At the HSE06 level, Mg2CdZnTe3Se (Pmm2) shows a calculated band gap of 2.0 eV.
At the HSE06 level, CaAg2SiS4 (I222) shows a calculated band gap of 1.5 eV.
At the HSE06 level, YNi2Si2 (I4/mmm) (+2% biaxial strain in the (110) plane, other dimensions held) (remark: without LO-TO splitting) shows a highest optical phonon frequency at Γ of 339 cm⁻¹.
According to HSE12s, TiSiO4 (I-4) (+3% biaxial strain in the (001) plane, other dimensions held) has a calculated band gap of 5.8 eV.
According to HSE06+D3(BJ), InSbSSe2 (P3m1) (+1.5% shear strain between [11-20] and [1-100]) has a calculated lowest direct bandgap of 0.726 eV, a strain energy of 0.447 meV per atom and a shear stress τ of 0.393 GPa.
Experimentally, FeP (Pna21) has a volume of 11.65 Å³/atom (diffraction). At the AM05 level, FeP (Cmcm) shows a mean atomic volume of 11 Å^3/atom.
At the MACE-MPA-0 (machine-learned potential) level, TaNbCrRu (P4mm) shows a minimum optical phonon frequency ω_min at the Γ point (imaginary modes negative) of 111.7 cm⁻¹.
According to TM, Na2CdO2 (I4/mmm) has a formation enthalpy of -1.2 eV/atom.